DFT results

DFT (LDA) predicts that simple cubic Si has an electronic density of states near the Fermi level (within about 0.2 eV) of 0.426 states/eV per atom and a Fermi-surface average of v<sub>F</sub> of 13.33 10⁵ m/s. DFT (PBEsol) gives Co3 Ge2 Ru1 Si2 (Cm) (biaxially strained by -3% in the (001) plane) an average volume per atom of 12.4 Å^3/atom. revPBE gives Ca1 O6 Ru2 Sr1 (P4/mmm) (remark: doubtful) an electronic density of states near the Fermi level (within about 0.2 eV) of 0.450 states/eV per atom and a maximum site-projected spin moment of 1.197 μ_B. DFT (PBEsol) predicts that Nb2 S5 (I4/mmm) has a cell parameter a of 6.426 Å, a length of lattice vector c of 11.39 Å, a calculated density of 2.445 g/cm³, a nearest-neighbor distance averaged over all atoms of 2.312 Å, a shortest S–neighbor distance in the first coordination shell of 2.268 Å and a longest S bond length in the first coordination shell of 2.344 Å. HSE06@PBE gives Pd1 Pt1 S1 Se3 (P2<sub>1</sub>) (-3% axial strain in the [010] direction) a calculated minimum direct band gap of 1.644 eV. PBE+U gives Ba1 Fe1 O4 Si1 (Pnma) an average volume per atom of 15.1 Å^3/atom. DFT (PBEsol) gives Sc2GaAlO6 (Cm) a shortest O–neighbor distance in the first coordination shell of 1.747 Å and a longest O bond length in the first coordination shell of 2.172 Å. DFT (PBEsol) gives Cd1 Cu1 Ga1 (Pmmm) (biaxially strained by -2.25% in the (001) plane) a cell parameter a of 2.711 Å, a lattice parameter b of 4.028 Å, a length of lattice vector c of 4.670 Å, a calculated density of 7.998 g/cm³, a nearest-neighbor distance averaged over all atoms of 2.519 Å and a shortest Cu–neighbor distance in the first coordination shell of 2.428 Å. DFT (PBE) gives Cd1 Fe3 Sn1 (R3m) (biaxially strained by +1.5% in the (0001) plane) an average volume per atom of 16.5 Å^3/atom. r2SCAN+D3(BJ) predicts that Mo1 S4 Sn1 (Cm) has a ΔH<sub>f</sub> of -0.46 eV atom⁻¹. DFT (r2SCAN) gives a sheet of NbSSe (+3% biaxial strain in its plane) an electronic density of states near the Fermi level (within about 0.2 eV) of 0.969 states/eV per atom. PET-OMAD-S (machine-learned potential) predicts that Al2 C2 Hf3 Ti1 (P-3m1) (biaxially strained by +1.5% in the (0001) plane) has a strain energy per atom of 6.048 meV/atom and an avg. in-plane stress (+ = tension) of 4.057 GPa. PET-OMat-S (machine-learned potential) gives Ga2 In1 P2 Sb1 (I-4m2) an incompressibility of 56 GPa. DFT (PBEsol) gives β-LiAl (Fd-3m) (-1% biaxial strain in the (111) plane) a calculated VBM–CBM gap of 0.00 eV. Experimentally, unstrained LiAl (NaTl type, Fd-3m) has a band gap of 0 eV (metallic, no gap). LAK predicts that ordered Mg<sub>0.5</sub>Zn<sub>0.5</sub>Se (Cm) (biaxially strained by +1.6% in the (100) plane) has a calculated VBM–CBM gap of 2.86 eV. DFT (PBE) gives F1 Li1 (biaxially strained by -0.5% in the (001) plane) a strain energy per atom of 0.189 meV/atom and an avg. in-plane stress (+ = tension) of -0.571 GPa. HSE06@PBE predicts that moissanite-6H (SiC) (P63mc starting geometry) has a calculated VBM–CBM gap of 2.97 eV. Experiment gives SiC (P63mc) a band gap of 3.02 eV (6-layer polytype, optical). DFT (PBEsol) predicts that Al1 As3 Ga3 P1 (R3m) (biaxially strained by +2% in the (0001) plane) has a calculated VBM–CBM gap of 0.60 eV. DFT (PBEsol) predicts that Fe1 Mn1 Ni1 O4 (Imma) (5 GPa) has a magnetic moment of 0.14 μB/atom. DFT (r2SCAN) predicts that Ba2 Fe1 Nb1 O6 (P4/mmm) (+3.6% axial strain in the [001] direction) (remark: not the ground state) has an electronic density of states near the Fermi level (within about 0.2 eV) of 0.166 states/eV per atom, a near-E<sub>F</sub> spin polarization of -64.63 %, a maximum site-projected spin moment of 3.768 μ_B, a strain energy per atom of 7.902 meV/atom and a σ<sub>uniaxial</sub> (tensile > 0) of 4.883 GPa. DFT (r2SCAN) predicts that cubic Laves phase YRh<sub>2</sub> has an electronic density of states near the Fermi level (within about 0.2 eV) of 0.518 states/eV per atom. DFT (PBEsol) predicts that Fe1 Ir1 (R-3m) (ε<sub>biax</sub> = +3% in the (0001) plane, all other strains zero) has a magnetic moment of 0.00 μB/atom. rev-vdW-DF2 gives Mo1 Se7 Te1 W3 (P3m1) (+2% axial strain in the [1-100] direction) an average volume per atom of 21.5 Å^3/atom. DFT (LDA) gives In1 N3 Y2 (P-3m1) a C<sub>33</sub> of 324.7 GPa, a C<sub>44</sub> of 85.92 GPa, a ν (Hill average) of 0.265, a longitudinal wave velocity of the polycrystalline aggregate of 6.776 km s⁻¹, a polycrystalline transverse sound velocity of 3.829 km s⁻¹ and a θ<sub>D</sub> from elastic constants of 534.3 K.